DFT results

Mg<sub>4</sub>KSb<sub>3</sub> [R-3m, no. 166], ε<sub>biax</sub> = +2% in the (0001) plane
functional: DFT-r2SCAN
E<sub>strain</sub>: 6.468 meV per atom
average in-plane stress (tensile positive): 1.639 GPa

iron monosilicide [Pm-3m, no. 221], (001) biaxial strain, ε<sub>∥</sub> = +3%, ε<sub>⊥</sub> = 0
functional: DFT-PBEsol
remark: without LO-TO splitting
highest phonon wavenumber at q = 0 (without LO–TO splitting): 277 cm-1
experiment: unstrained FeSi (cubic B20, P213): highest zone-centre phonon = 436 cm⁻¹ (Raman scattering)